- rhombohedral BiHgO$_3$ (R3): r²SCAN+D4 volume per atom 14.8 Å^3/atom
- Na5Co7F24 (P-1): r²SCAN+U enthalpy of formation -2.43 eV/atom
- orthorhombic NaPrCr$_2$O$_6$ (Cmmm): r2SCAN meta-GGA crystallographic density D$_x$ 5.64 g/cm^3, energy relative to competing phases 98 meV/atom, total DOS at the Fermi energy 0.29 per eV per atom
- Cr2O3 (R-3c): HSE06 hybrid DFT calculated energy band gap 4.53 eV [observed: band gap = 3.4 eV]